Within r2SCAN, monoclinic Ba$_{2}$P$_{2}$O$_{7}$ (space group C2/m) is found to have a cell volume per atom of 16.6 Å³/atom. In the lab, Ba2P2O7 (Pnma) shows a volume of 16.33 Å³/atom (298 K, diffraction). Within r2SCAN, Y2CoNi4Si3 (space group P-4m2) (at 4 GPa) is found to have a cell volume per atom of 14.3 Å³/atom. CoTiRhSe4 (space group Cm) was studied in BEEF-vdW, where its calculated bandgap energy equals 0.00 eV. Within r2SCAN, tetragonal Co$_{3}$Ga$_{2}$ (space group P4/mmm) (remark: doubtful) is found to have a calculated bandgap energy of 0.00 eV. trigonal Ti$_{2}$Si$_{2}$CrC$_{5}$ (space group P3m1) was studied in PBEsol, where its cell volume per atom equals 11.5 Å³/atom. Ca2Ag (space group P-62m) was studied in r2SCAN, where its cell volume per atom equals 30.7 Å³/atom. Within LDA, KGaBr6 (space group P1) (-3% uniaxial strain along [001], other dimensions held) (remark: doubtful) is found to have a hole effective mass (harmonic mean over directions) of 2.556 mₑ. cubic MoAg (space group Pm$\bar{3}$m) was studied in MACE-MPA-0 (machine-learned potential) (remark: without LO-TO splitting), where its highest Γ-point phonon frequency equals 175 cm^-1. ZrAl2N (space group Cmmm) (on the lattice of ZrTi2N) was studied in HSE03, where its calculated bandgap energy equals 0.00 eV. monoclinic PbGeBr$_{4}$ (space group P2/m) was studied in HSE06 (remark: doubtful: it includes the strain energy of another functional's geometry), where its formation energy equals -0.81 eV/atom. orthorhombic Ba$_{2}$ZnCd (space group Imm2) was studied in r2SCAN, where its calculated bandgap energy equals 0.00 eV. orthorhombic YHfNO$_{2}$ (space group I2$_{1}$2$_{1}$2$_{1}$) (external pressure of 20 GPa) was studied in r2SCAN, where its cell volume per atom equals 11.9 Å³/atom.